First-principles data

Crystal; Symmetry; Case; Method; Remark; Computed smallest direct gap [eV]; observed
Zn2As3I; C2/c; -; HSE06@PBE; -; 1.899; -
Ag3Cl2Br; Immm; (100) surface, 6.0 Å thick film; GGA-PBE; -; 0.801; -
β-TaNO; P21/c; (001) surface, 10.1 Å film; HSE06@PBE; -; 3.109; bulk TaNO (P21/c): smallest direct gap 2.67 eV (powder, optical)
α-PbO; P4/nmm; sheet, 2 layers; PBE0@PBE; -; 3.894; bulk PbO (P4/nmm): smallest direct gap 2.84 eV (300 K, optical absorption)
rock-salt lead monotelluride; Fm-3m; (001) surface, 12.9 Å thick film; r²SCAN; -; 1.421; bulk PbTe (rocksalt, Fm-3m): smallest direct gap 0.32 eV (300 K, direct)
indium monoarsenide; -; (110)-oriented slab, ~9 Å thick, outermost As replaced by Sb; LDA (VWN); -; 0.525; -
In3PAsSb; Imm2; (010) surface, 4.4 Å thick film; HSE; -; 1.703; -
Hg2Zn3S4Se; Imm2; (010) surface, 7.9 Å film; SCAN; -; 1.189; -
GaAlN2; P3m1; (11-20) surface, 7.9 Å film; GGA-PBEsol; -; 2.127; -
cubic K2SiF6; Fm-3m; -; GGA-PBE; -; 7.726; optical gap 9.6 eV (powder, 7.3 K, exciton peak in synchrotron VUV luminescence excitation spectrum)
WZ gallium monoarsenide; -; (10-10) surface, 13.7 Å thick film; HSE06@PBE; -; 1.498; bulk GaAs (F-43m): band gap 1.4 eV (300 K)
Al2B3P5; Cm; (010) surface, 5.1 Å thick film; HSE06@PBE; -; 0.848; -
InAl2N3; -; (11-20)-oriented slab, thickness ≈ 10 Å, indices referred to the ordered cell; HSE06@PBE; -; 2.157; -
In2SeS; Cm; sheet, 3 layers; PBE+D3(BJ); -; 1.670; -
scheelite lanthanum orthoniobate; -; -; HSE06@PBE; -; 6.236; LaNbO4 (monoclinic fergusonite, C2/c): band gap 4.35 eV (powder, UV-vis diffuse reflectance)
GaAlPSb; R3m; (11-20) surface, 6.1 Å film; GGA-PBEsol; doubtful: the gap is so narrow that the bands may be crossed or inverted; 0.090; -